Simulation summary

We ran GGA-PBE on Al5InN6 [P31m] (+1.5% equibiaxial strain in (0001)) and found that its E_strain is 6.169 meV per atom and its average in-plane stress (σxx + σyy)/2 (tensile > 0) is 5.662 GPa. When cubic Na3PSe4 [I-43m] is calculated with HSE06+D3(BJ), the computed smallest valence-to-conduction band gap at the same k-point is 1.986 eV. When HgZn4S3Se2 [Cm] (-2% equibiaxial strain in (0001)) is calculated with HSE06@PBE, the computed smallest valence-to-conduction band gap at the same k-point is 1.020 eV. When bcc Fe [Im-3m] is calculated with revPBE, the atomic volume is 11.6 Å^3/atom. Experiment gives it a volume of 11.78 Å³/atom (298 K, diffraction). When hcp Rh [P63/mmc] (+2.4% uniaxial strain along [11-20], other dimensions held) is calculated with MEAM (force field), the lowest ω_opt(Γ) (< 0 if imaginary) is 169.5 cm⁻¹. When Y2PdInSn4 [P4/mmm] is calculated with GGA-PBE, the atomic volume is 24.6 Å^3/atom. We ran PET-MAD-S 1.6 (machine-learned potential) on ordered Ga0.5Al0.5As [P3m1] and found that its Hill shear modulus is 39.99 GPa, its isotropic Young's modulus in the Voigt–Reuss–Hill (VRH) scheme is 100.1 GPa, its c11 is 126.3 GPa, its c12 is 44.19 GPa, its c13 is 29.26 GPa and its c33 is 146.2 GPa. When BaCaMg4P4 [P2/m] is calculated with GLLB-SC, the harmonic mean of the directional hole effective masses is 0.427 m₀. When Mn3S2Se [I-4m2] (ε_biax = -3.6% in the (001) plane, all other strains zero) is calculated with DFT-LDA (remark: not the ground state), the magnetization M is 2.42 μ_B/atom. We ran GGA-PBE on C15 ScAl2 [Fd-3m] (at 2.5 GPa) (remark: without LO-TO splitting) and found that its highest optical phonon frequency at Γ is 491 cm⁻¹. We ran r²SCAN on Ti2MoIrSi4 [Pm] (-4.5% biaxial strain in the (001) plane) (remark: doubtful: the average over energy may be far from the value at the Fermi level itself, and can even change the other way) and found that its density of states within about 0.2 eV of the Fermi energy is 0.422 states/eV per atom. We ran GGA-PBEsol on Ni5AuSn2 [Amm2] (under uniaxial strain of -3% in the [010] direction) (remark: doubtful) and found that its longest Ni bond length in the first coordination shell is 2.761 Å. When Ge2InSbTe5 [P-3m1] (+2.4% equibiaxial strain in (0001)) is calculated with rev-vdW-DF2, the density of states within about 0.4 eV of the Fermi energy is 0.264 states/eV per atom, the E_strain is 7.456 meV per atom and the average in-plane stress (σxx + σyy)/2 (tensile > 0) is 1.627 GPa. We ran SevenNet-0 (machine-learned potential) on HgPtF6 [R-3m] (remark: doubtful: it relaxed to a cell whose proportions differ from the given one's by over 8%) and found that its c11 is 16.14 GPa, its c12 is 8.65 GPa, its c13 is 18.20 GPa, its c33 is 118.0 GPa and its c44 is 17.13 GPa. We ran GGA-PBEsol on SnSi5Ge6 [P3m1] and found that its atomic volume is 22.4 Å^3/atom. When C [Fmmm] is calculated with rev-vdW-DF2, the cell parameter a is 2.467 Å, the cell length b is 4.269 Å, the unit-cell edge length c is 6.674 Å, the ρ_calc is 2.270 g/cc, the ⟨dNN⟩ is 1.423 Å and the shortest C nearest-neighbour distance is 1.423 Å. In experiments on it, a = 2.456, b = 4.254, c = 6.696 Å (diffraction, on the paper's own axes). In experiments on C (lonsdaleite (hexagonal diamond), P63/mmc), the density is 3.51 g/cm³ (calculated density). When CaMgAsI [Pmm2] is calculated with DFT-LDA, the computed smallest valence-to-conduction band gap at the same k-point is 1.234 eV. We ran MACE-MPA-0 (machine-learned potential) on NiCuAl2 [P4/mmm] (+0.5% equibiaxial strain in (100)) and found that its lowest ω_opt(Γ) (< 0 if imaginary) is 131.5 cm⁻¹. We ran r²SCAN+D3(BJ)-ATM+SOC on Bi2Se [P-3m1] and found that its density of states within about 0.4 eV of the Fermi energy is 0.342 states/eV per atom. We ran rev-vdW-DF2 on AlB2N3 [Cmcm] and found that its formation enthalpy is -1.03 eV/atom. When PbSiS2F2 [Pmn21] is calculated with DFT-LDA (remark: doubtful: it includes the strain energy of another functional's geometry), the formation enthalpy is -1.54 eV/atom. When GaIn2N3 [Cmcm] is calculated with GGA-PBEsol, the cell parameter a is 3.553 Å, the cell length b is 18.85 Å, the unit-cell edge length c is 4.834 Å, the ρ_calc is 7.005 g/cc and the ⟨dNN⟩ is 2.039 Å. When ordered Sn0.5Si0.5O2 [C2] (under uniaxial strain of +2% in the [100] direction) is calculated with GGA-PBE, the atomic volume is 19.1 Å^3/atom. We ran GGA-PBE on Ru2FeBi [Fm-3m] and found that its ρ_calc is 12.07 g/cc. When Nb2CAs MAX phase [P63/mmc] is calculated with r²SCAN, the density of states within about 0.2 eV of the Fermi energy is 0.327 states/eV per atom. We ran GGA-PBE on ordered Cs0.5Rb0.5Cl [P4/mmm] (+2% equibiaxial strain in (001)) and found that its cell parameter a is 4.185 Å, its unit-cell edge length c is 8.177 Å, its ρ_calc is 3.354 g/cc, its ⟨dNN⟩ is 3.575 Å, its shortest Cl nearest-neighbour distance is 3.553 Å and its longest Cl bond length in the first coordination shell is 4.242 Å. We ran GGA-PBE on Ba3BPO7 [P63mc] (under uniaxial strain of +1.5% in the [0001] direction) and found that its E_strain is 1.054 meV per atom and its tension-positive uniaxial stress is 1.332 GPa. We ran GGA-PBEsol on theta-TaN [P-6m2] (-0.5% biaxial strain in the (0001) plane) and found that its (0001) out-of-plane strain is 0.188 %. We ran r²SCAN on Cd4ZnSe5 [I-4m2] and found that its computed smallest valence-to-conduction band gap at the same k-point is 1.105 eV. We ran LAK on LaBiAl2O6 [P4/mmm] (remark: doubtful) and found that its harmonic mean of the directional hole effective masses is 1.252 m₀. When ordered Sc0.75In0.25N [C2/m] (C2/m ordered phase, 42% dissimilar pairs) is calculated with PET-MAD-S 1.6 (machine-learned potential), the atomic volume is 11.6 Å^3/atom. We ran GGA-PBEsol on CaTlBi [F-43m] and found that its ρ_calc is 7.458 g/cc, its ⟨dNN⟩ is 3.201 Å, its cell parameter a is 7.392 Å and its mean distance d_avg of the 8 nearest atoms from the Tl site is 3.201 Å.